Simulation summary

rVV10 run on monoclinic Hf2TiSSe5 [Cm], at 3 GPa finished: V/N = 23 Å³ per atom
r2SCAN+SOC run on trigonal MgBe5S2Te4 [P3m1], -3% uniaxial strain along [0001] finished: theoretical band-gap energy = 1.0 eV
DFT (PBEsol) run on BaSr3Ca4Sb4 [Amm2] finished: bulk modulus B0 = 34 GPa
G0W0+BSE run on ScF3 [Pm-3m] finished: binding energy of the lowest zero-momentum exciton = 2.431 eV, optical gap (lowest bright exciton) = 9.854 eV
HSEsol+SOC run on monoclinic Mg2BeSe3 [Cc], on the lattice of Mg2BeS3 finished: theoretical Eg (direct) = 3.629 eV
DFT (PBEsol) run on CsNa2Sb [R-3m] finished: theoretical band-gap energy = 0.4 eV
optB86b-vdW+U run on trigonal Zn6SeS5 [P31m] (remark: doubtful: it includes the strain energy of another functional's geometry) finished: energy relative to the composition-weighted average of ZnS and ZnSe in their P63mc forms = 4.024 meV per atom
DFT (PBEsol) run on Hf3ZrO8 [P2/m] finished: static dielectric constant κ = 30
DFT-LDA run on trigonal InAl2PSb2 [P3m1] finished: V/N = 27 Å³ per atom
DFT-LDA run on hexagonal barium disilicide (BaSi2) [P6/mmm], +0.5% uniaxial strain along [11-20] finished: D(E) averaged from about 0.2 eV below to about 0.2 eV above EF = 0.558 states/eV per atom, average Fermi velocity = 5.512 10⁵ m/s, energy relative to the unstrained structure = -0.011 meV per atom, uniaxial normal stress (compression negative) = 0.022 GPa
r2SCAN meta-GGA run on orthorhombic La3YC8 [Immm] finished: formation energy from the elements = -0.4 eV/atom
DFT (PBEsol) run on rhombohedral nickel carbodiimide (NiCN2) [R-3m], -1.5% biaxial strain in the (0001) plane finished: V/N = 9 Å³ per atom; vs experiment: unstrained NiCN2 (P63/mmc): volume = 9.98 Å³/atom (293 K, diffraction)